First-principles data

compound; symmetry; system; method; result; experiment
MgNi(CO3)2; R-3; -; PBEsol, harmonic; "lowest optical phonon at Γ (negative if imaginary) by PBEsol 216 cm⁻¹; highest phonon at Γ without the LO shift by PBEsol 1432 cm⁻¹; lowest phonon among the waves that double the cell (negative if imaginary) by PBEsol 118 cm⁻¹; most imaginary phonon (negative, or 0 if there is none) by PBEsol 0 cm⁻¹; top of the phonon spectrum by PBEsol 1543 cm⁻¹; mean phonon frequency by PBEsol 577 cm⁻¹"; -
CsRbSe; P4/nmm; -; PBEsol, harmonic; "lowest optical phonon at Γ (negative if imaginary) by PBEsol 40 cm⁻¹; highest phonon at Γ without the LO shift by PBEsol 107 cm⁻¹; lowest phonon among the waves that double the cell (negative if imaginary) by PBEsol 25 cm⁻¹; most imaginary phonon (negative, or 0 if there is none) by PBEsol 0 cm⁻¹; top of the phonon spectrum by PBEsol 129 cm⁻¹; mean phonon frequency by PBEsol 69 cm⁻¹"; -
yttrium scandate; R3c; -; PBEsol, harmonic; "lowest optical phonon at Γ (negative if imaginary) by PBEsol 166 cm⁻¹; highest phonon at Γ without the LO shift by PBEsol 640 cm⁻¹; lowest phonon among the waves that double the cell (negative if imaginary) by PBEsol 98 cm⁻¹; most imaginary phonon (negative, or 0 if there is none) by PBEsol 0 cm⁻¹; top of the phonon spectrum by PBEsol 669 cm⁻¹; mean phonon frequency by PBEsol 336 cm⁻¹"; -
Mg2VN3; Cmc21; -; PBEsol, harmonic; "lowest optical phonon at Γ (negative if imaginary) by PBEsol 197 cm⁻¹; highest phonon at Γ without the LO shift by PBEsol 856 cm⁻¹; lowest phonon among the waves that double the cell (negative if imaginary) by PBEsol 96 cm⁻¹; most imaginary phonon (negative, or 0 if there is none) by PBEsol 0 cm⁻¹; top of the phonon spectrum by PBEsol 909 cm⁻¹; mean phonon frequency by PBEsol 426 cm⁻¹"; -
ThRb2I6; Fm-3m; -; PBEsol, harmonic; "lowest optical phonon at Γ (negative if imaginary) by PBEsol -24 cm⁻¹; highest phonon at Γ without the LO shift by PBEsol 152 cm⁻¹; lowest phonon among the waves that double the cell (negative if imaginary) by PBEsol -24 cm⁻¹; most imaginary phonon (negative, or 0 if there is none) by PBEsol -24 cm⁻¹; top of the phonon spectrum by PBEsol 169 cm⁻¹"; -
kyawthuite (BiSbO4); C2/c; -; PBEsol, harmonic; "lowest optical phonon at Γ (negative if imaginary) by PBEsol 56 cm⁻¹; highest phonon at Γ without the LO shift by PBEsol 734 cm⁻¹; lowest phonon among the waves that double the cell (negative if imaginary) by PBEsol 32 cm⁻¹; most imaginary phonon (negative, or 0 if there is none) by PBEsol 0 cm⁻¹; top of the phonon spectrum by PBEsol 746 cm⁻¹; mean phonon frequency by PBEsol 337 cm⁻¹"; highest zone-centre phonon = 783 cm⁻¹ (powder, Raman)
Re3Mo3Nb; P-6m2; -; PBEsol, harmonic; "lowest optical phonon at Γ (negative if imaginary) by PBEsol 99 cm⁻¹; highest phonon at Γ without the LO shift by PBEsol 276 cm⁻¹; lowest phonon among the waves that double the cell (negative if imaginary) by PBEsol 67 cm⁻¹; most imaginary phonon (negative, or 0 if there is none) by PBEsol 0 cm⁻¹; top of the phonon spectrum by PBEsol 282 cm⁻¹; mean phonon frequency by PBEsol 157 cm⁻¹"; -
lithium fluorosilicate; P42/m; -; PBEsol, harmonic; "lowest optical phonon at Γ (negative if imaginary) by PBEsol 38 cm⁻¹; highest phonon at Γ without the LO shift by PBEsol 817 cm⁻¹; lowest phonon among the waves that double the cell (negative if imaginary) by PBEsol 21 cm⁻¹; most imaginary phonon (negative, or 0 if there is none) by PBEsol 0 cm⁻¹; top of the phonon spectrum by PBEsol 872 cm⁻¹; mean phonon frequency by PBEsol 364 cm⁻¹"; -
W2NaO6; P4/mmm; -; PBEsol, harmonic; "lowest optical phonon at Γ (negative if imaginary) by PBEsol 61 cm⁻¹; highest phonon at Γ without the LO shift by PBEsol 834 cm⁻¹; lowest phonon among the waves that double the cell (negative if imaginary) by PBEsol -33 cm⁻¹; most imaginary phonon (negative, or 0 if there is none) by PBEsol -33 cm⁻¹; top of the phonon spectrum by PBEsol 981 cm⁻¹"; -
NdLiO2; P4/mmm; -; PBEsol, harmonic; "lowest optical phonon at Γ (negative if imaginary) by PBEsol -271 cm⁻¹; highest phonon at Γ without the LO shift by PBEsol 507 cm⁻¹; lowest phonon among the waves that double the cell (negative if imaginary) by PBEsol -148 cm⁻¹; most imaginary phonon (negative, or 0 if there is none) by PBEsol -271 cm⁻¹; top of the phonon spectrum by PBEsol 633 cm⁻¹"; -
InYBa2Se5; Cmc21; -; PBEsol, harmonic; "lowest optical phonon at Γ (negative if imaginary) by PBEsol 38 cm⁻¹; highest phonon at Γ without the LO shift by PBEsol 241 cm⁻¹; lowest phonon among the waves that double the cell (negative if imaginary) by PBEsol 23 cm⁻¹; most imaginary phonon (negative, or 0 if there is none) by PBEsol 0 cm⁻¹; top of the phonon spectrum by PBEsol 242 cm⁻¹; mean phonon frequency by PBEsol 117 cm⁻¹"; -
bismuth tetroxide; P42/mnm; -; PBEsol, harmonic; "lowest optical phonon at Γ (negative if imaginary) by PBEsol 76 cm⁻¹; highest phonon at Γ without the LO shift by PBEsol 451 cm⁻¹; lowest phonon among the waves that double the cell (negative if imaginary) by PBEsol -287 cm⁻¹; most imaginary phonon (negative, or 0 if there is none) by PBEsol -287 cm⁻¹; top of the phonon spectrum by PBEsol 451 cm⁻¹"; -
AcBi2O4Cl; P4/mmm; -; PBEsol, harmonic; "lowest optical phonon at Γ (negative if imaginary) by PBEsol 48 cm⁻¹; highest phonon at Γ without the LO shift by PBEsol 493 cm⁻¹; lowest phonon among the waves that double the cell (negative if imaginary) by PBEsol 9 cm⁻¹; most imaginary phonon (negative, or 0 if there is none) by PBEsol 0 cm⁻¹; top of the phonon spectrum by PBEsol 524 cm⁻¹; mean phonon frequency by PBEsol 229 cm⁻¹"; -
OsHfP; Pnma; -; PBEsol, harmonic; "lowest optical phonon at Γ (negative if imaginary) by PBEsol 101 cm⁻¹; highest phonon at Γ without the LO shift by PBEsol 402 cm⁻¹; lowest phonon among the waves that double the cell (negative if imaginary) by PBEsol 66 cm⁻¹; most imaginary phonon (negative, or 0 if there is none) by PBEsol 0 cm⁻¹; top of the phonon spectrum by PBEsol 402 cm⁻¹; mean phonon frequency by PBEsol 198 cm⁻¹"; -
AlLi2NaH6; P-3; -; PBEsol, harmonic; "lowest optical phonon at Γ (negative if imaginary) by PBEsol 103 cm⁻¹; highest phonon at Γ without the LO shift by PBEsol 1553 cm⁻¹; lowest phonon among the waves that double the cell (negative if imaginary) by PBEsol 61 cm⁻¹; most imaginary phonon (negative, or 0 if there is none) by PBEsol 0 cm⁻¹; top of the phonon spectrum by PBEsol 1554 cm⁻¹; mean phonon frequency by PBEsol 688 cm⁻¹"; -
LuSr2SbO6; Fm-3m; -; PBEsol, harmonic; "lowest optical phonon at Γ (negative if imaginary) by PBEsol -170 cm⁻¹; highest phonon at Γ without the LO shift by PBEsol 802 cm⁻¹; lowest phonon among the waves that double the cell (negative if imaginary) by PBEsol -157 cm⁻¹; most imaginary phonon (negative, or 0 if there is none) by PBEsol -170 cm⁻¹; top of the phonon spectrum by PBEsol 803 cm⁻¹; frequency of the octahedra's tilt (negative if imaginary) by PBEsol -170 cm⁻¹"; -
CsHf2Se6; Immm; -; PBEsol, harmonic; "lowest optical phonon at Γ (negative if imaginary) by PBEsol 28 cm⁻¹; highest phonon at Γ without the LO shift by PBEsol 234 cm⁻¹; lowest phonon among the waves that double the cell (negative if imaginary) by PBEsol 11 cm⁻¹; most imaginary phonon (negative, or 0 if there is none) by PBEsol 0 cm⁻¹; top of the phonon spectrum by PBEsol 237 cm⁻¹; mean phonon frequency by PBEsol 132 cm⁻¹"; -
NaOs2P2; I4/mmm; element: Os; PBEsol, harmonic; "lowest optical phonon at Γ (negative if imaginary) by PBEsol 121 cm⁻¹; highest phonon at Γ without the LO shift by PBEsol 439 cm⁻¹; lowest phonon among the waves that double the cell (negative if imaginary) by PBEsol 64 cm⁻¹; most imaginary phonon (negative, or 0 if there is none) by PBEsol 0 cm⁻¹; top of the phonon spectrum by PBEsol 439 cm⁻¹; mean phonon frequency by PBEsol 236 cm⁻¹"; -
CdPb2F6; P-62m; -; PBEsol, harmonic; "lowest optical phonon at Γ (negative if imaginary) by PBEsol 31 cm⁻¹; highest phonon at Γ without the LO shift by PBEsol 390 cm⁻¹; lowest phonon among the waves that double the cell (negative if imaginary) by PBEsol -75 cm⁻¹; most imaginary phonon (negative, or 0 if there is none) by PBEsol -75 cm⁻¹; top of the phonon spectrum by PBEsol 390 cm⁻¹"; -
ThPO3F3; Cc; -; PBEsol, harmonic; "lowest optical phonon at Γ (negative if imaginary) by PBEsol 29 cm⁻¹; highest phonon at Γ without the LO shift by PBEsol 1170 cm⁻¹; lowest phonon among the waves that double the cell (negative if imaginary) by PBEsol 23 cm⁻¹; most imaginary phonon (negative, or 0 if there is none) by PBEsol 0 cm⁻¹; top of the phonon spectrum by PBEsol 1238 cm⁻¹; mean phonon frequency by PBEsol 377 cm⁻¹"; -
Be2NH; R-3m; -; PBEsol, harmonic; "lowest optical phonon at Γ (negative if imaginary) by PBEsol 511 cm⁻¹; highest phonon at Γ without the LO shift by PBEsol 2090 cm⁻¹; lowest phonon among the waves that double the cell (negative if imaginary) by PBEsol 140 cm⁻¹; most imaginary phonon (negative, or 0 if there is none) by PBEsol 0 cm⁻¹; top of the phonon spectrum by PBEsol 2300 cm⁻¹; mean phonon frequency by PBEsol 722 cm⁻¹"; -
SnRhHf; F-43m; -; PBEsol, harmonic; "lowest optical phonon at Γ (negative if imaginary) by PBEsol 152 cm⁻¹; highest phonon at Γ without the LO shift by PBEsol 162 cm⁻¹; lowest phonon among the waves that double the cell (negative if imaginary) by PBEsol 74 cm⁻¹; most imaginary phonon (negative, or 0 if there is none) by PBEsol 0 cm⁻¹; top of the phonon spectrum by PBEsol 188 cm⁻¹; mean phonon frequency by PBEsol 129 cm⁻¹"; -
LuKO2; P63/mmc; element: Lu; PBEsol, harmonic; "lowest optical phonon at Γ (negative if imaginary) by PBEsol 42 cm⁻¹; highest phonon at Γ without the LO shift by PBEsol 498 cm⁻¹; lowest phonon among the waves that double the cell (negative if imaginary) by PBEsol 28 cm⁻¹; most imaginary phonon (negative, or 0 if there is none) by PBEsol 0 cm⁻¹; top of the phonon spectrum by PBEsol 515 cm⁻¹; mean phonon frequency by PBEsol 258 cm⁻¹"; -
HgPbF4; I41/amd; -; PBEsol, harmonic; "lowest optical phonon at Γ (negative if imaginary) by PBEsol 16 cm⁻¹; highest phonon at Γ without the LO shift by PBEsol 339 cm⁻¹; lowest phonon among the waves that double the cell (negative if imaginary) by PBEsol -31 cm⁻¹; most imaginary phonon (negative, or 0 if there is none) by PBEsol -31 cm⁻¹; top of the phonon spectrum by PBEsol 343 cm⁻¹"; -